Calculated properties

PBE+D3(BJ) gives ReSTe [P-6m2] a lattice constant a of 3.293 Å, a lattice constant c of 12.71 Å, a density of 9.626 g/cm³ and a mean distance to the nearest neighbour of 2.552 Å.

DFT (PBEsol) predicts that Sn2GeSiO8 [Cmmm] (-1% biaxial strain in the (010) plane) has a lattice constant a of 6.299 Å, a lattice constant b of 6.507 Å, a lattice constant c of 5.961 Å, a density of 6.336 g/cm³, a mean distance to the nearest neighbour of 1.849 Å and a shortest distance from O to its first shell of neighbours of 1.767 Å.

DFT (PBEsol) gives Li1 Na2 O4 Sb1 [P-6m2, hexagonal] ((0001) biaxial strain, ε = -0.5%) a lattice constant a of 3.584 Å, a lattice constant c of 9.272 Å, a density of 3.843 g/cm³, a mean distance to the nearest neighbour of 2.062 Å, a shortest distance from Sb to its first shell of neighbours of 1.870 Å and a longest distance from Sb to its first shell of neighbours of 2.069 Å.

DFT (PBE) gives Ni4 P4 Ta5 [I4/m, tetragonal] a lattice constant a of 9.949 Å and a lattice constant c of 3.525 Å.

DFT (PBE) predicts that Au1 Mn2 Ni1 Sb2 [R3m, rhombohedral] ((0001) biaxial strain, ε = -1%) has a lattice constant a of 4.310 Å, a lattice constant c of 21.86 Å, a density of 8.626 g/cm³, a mean distance to the nearest neighbour of 2.586 Å, a shortest distance from Au to its first shell of neighbours of 2.704 Å and a longest distance from Au to its first shell of neighbours of 2.859 Å.

DFT (PBE) gives Mg9Tb11Ni4 [Cmmm] a lattice constant a of 14.60 Å, a lattice constant b of 22.09 Å and a lattice constant c of 3.638 Å.

DFT (PBEsol) predicts that K1 La1 O6 Ti2 [I-42m, tetragonal] ([001] axis strained uniaxially by +2%) has a lattice constant a of 5.434 Å, a lattice constant c of 8.008 Å, a density of 5.192 g/cm³, a mean distance to the nearest neighbour of 2.085 Å, a shortest distance from O to its first shell of neighbours of 1.948 Å and a longest distance from O to its first shell of neighbours of 2.002 Å.

In the lab, AlAs (F-43m) shows a = 5.62 Å (zincblende, 298 K) and a density of 3.76 g/cm³ (zincblende, calculated from lattice parameter). DFT (PBEsol) predicts that zincblende aluminum arsenide has a lattice constant a of 5.674 Å, a density of 3.705 g/cm³ and a mean distance to the nearest neighbour of 2.457 Å.

DFT (PBEsol) predicts that Cd4HgTe5 [R3m] has a lattice constant a of 4.598 Å, a lattice constant c of 56.20 Å, a density of 6.236 g/cm³, a mean distance to the nearest neighbour of 2.813 Å, a shortest distance from Cd to its first shell of neighbours of 2.811 Å and a longest distance from Cd to its first shell of neighbours of 2.815 Å.

DFT (PBE) predicts that AuCuBr2 [R3m] (at 1.5 GPa) has a lattice constant a of 4.002 Å, a lattice constant c of 21.96 Å, a density of 6.874 g/cm³ and a mean distance to the nearest neighbour of 2.437 Å.

DFT (PBE) gives K1 Li1 Te2 [P6_3/mmc, hexagonal] (under an applied pressure of 0.5 GPa) a lattice constant a of 4.900 Å, a lattice constant c of 13.36 Å, a density of 3.600 g/cm³, a mean distance to the nearest neighbour of 3.031 Å, a shortest distance from Li to its first shell of neighbours of 3.150 Å and a longest distance from Li to its first shell of neighbours of 3.150 Å.

DFT (PBEsol) gives MgCd2SeTe2 [P3m1] (-0.8% uniaxial strain along [1-100]) a lattice constant a of 4.451 Å, a lattice constant c of 10.95 Å, a density of 5.128 g/cm³, a mean distance to the nearest neighbour of 2.712 Å, a shortest distance from Se to its first shell of neighbours of 2.647 Å and a longest distance from Se to its first shell of neighbours of 2.655 Å.

Measurements on Co1 Si1 Ti1 (Pnma) find a = 6.1 Å (powder, Guinier X-ray diffraction, on the paper's own axes). DFT (PBE) gives Co1 Si1 Ti1 [Pnma, orthorhombic] a lattice constant a of 6.120 Å, a lattice constant b of 3.712 Å, a lattice constant c of 6.903 Å, a density of 5.713 g/cm³, a mean distance to the nearest neighbour of 2.397 Å and a shortest distance from Si to its first shell of neighbours of 2.287 Å.

DFT (PBE) gives Fe1 Ni1 Pd1 Pt1 [Pmm2, orthorhombic] a lattice constant a of 3.757 Å, a lattice constant b of 3.810 Å, a lattice constant c of 11.44 Å, a density of 12.66 g/cm³, a mean distance to the nearest neighbour of 2.637 Å and a shortest distance from Ni to its first shell of neighbours of 2.572 Å.

DFT (PBEsol) predicts that Ge1 Pd1 Pt1 Si1 [Pm, monoclinic] ((010) biaxial strain, ε = +1%) has a lattice constant a of 5.732 Å, a lattice constant b of 3.520 Å, a lattice constant c of 6.131 Å, a density of 10.80 g/cm³, a mean distance to the nearest neighbour of 2.465 Å and a shortest distance from Pd to its first shell of neighbours of 2.445 Å.

DFT (PBE) gives GeSi4C5 [R3m] (+3% biaxial strain in the (0001) plane) a lattice constant a of 3.219 Å, a lattice constant c of 38.20 Å, a density of 3.561 g/cm³, a mean distance to the nearest neighbour of 1.916 Å, a shortest distance from Ge to its first shell of neighbours of 1.981 Å and a longest distance from Ge to its first shell of neighbours of 2.008 Å.

When unstrained TiSi (Pnma) is measured, the density is 4.21 g/cm³ (X-ray). DFT (PBE) gives titanium monosilicide (TiSi) [Cmmm, orthorhombic] ([001] axis strained uniaxially by +1.5%) a lattice constant a of 3.624 Å, a lattice constant b of 4.185 Å, a lattice constant c of 3.858 Å, a density of 4.310 g/cm³, a mean distance to the nearest neighbour of 2.647 Å and a shortest distance from Si to its first shell of neighbours of 2.647 Å.

DFT (PBE) gives Ho5Fe3Al2 [I213] a lattice constant a of 9.377 Å.

Measurements on unstrained CoSe2 (Pa-3) find a density of 7.1618 g/cm³ (300 K). Measurements on unstrained CoSe2 (cP12, Pa-3) find a = 5.86 Å. DFT (PBEsol) gives cubic cobalt diselenide [Pa-3, cubic] ([111] axis strained uniaxially by +1%) a lattice constant a of 5.744 Å, a density of 7.600 g/cm³, a mean distance to the nearest neighbour of 2.370 Å, a shortest distance from Se to its first shell of neighbours of 2.366 Å, a longest distance from Se to its first shell of neighbours of 2.582 Å and a mean transverse strain of -0.268 %.

r2SCAN meta-GGA gives Cd2 Mg1 S3 [Cmc2_1, orthorhombic] a lattice constant a of 4.118 Å, a lattice constant b of 21.36 Å, a lattice constant c of 6.672 Å, a density of 3.909 g/cm³ and a mean distance to the nearest neighbour of 2.481 Å.

r2SCAN meta-GGA gives Cu8SbAs3 [Amm2] (+1% biaxial strain in the (010) plane) a lattice constant a of 3.860 Å, a lattice constant b of 7.615 Å, a lattice constant c of 11.99 Å, a density of 8.056 g/cm³, a mean distance to the nearest neighbour of 2.504 Å and a shortest distance from Cu to its first shell of neighbours of 2.488 Å.

r2SCAN meta-GGA predicts that PbSrTa2O6 [P4/mmm] has a lattice constant a of 4.037 Å, a lattice constant c of 8.109 Å, a density of 9.459 g/cm³, a mean distance to the nearest neighbour of 2.180 Å, a shortest distance from O to its first shell of neighbours of 2.006 Å and a longest distance from O to its first shell of neighbours of 2.048 Å.

r2SCAN meta-GGA predicts that a two-dimensional (2D) nanosheet of germanium monosulfide (GeS) has a lattice constant a of 3.533 Å, a lattice constant b of 4.678 Å, a mean distance to the nearest neighbour of 2.407 Å and a height between the outermost atoms of 2.608 Å.

DFT (PBE) predicts that Mn1 Ni3 [P4/mmm, tetragonal] ([001] axis strained uniaxially by +0.8%) has a lattice constant a of 2.505 Å, a lattice constant c of 7.142 Å, a density of 8.558 g/cm³, a mean distance to the nearest neighbour of 2.505 Å, a shortest distance from Ni to its first shell of neighbours of 2.505 Å and a longest distance from Ni to its first shell of neighbours of 2.524 Å.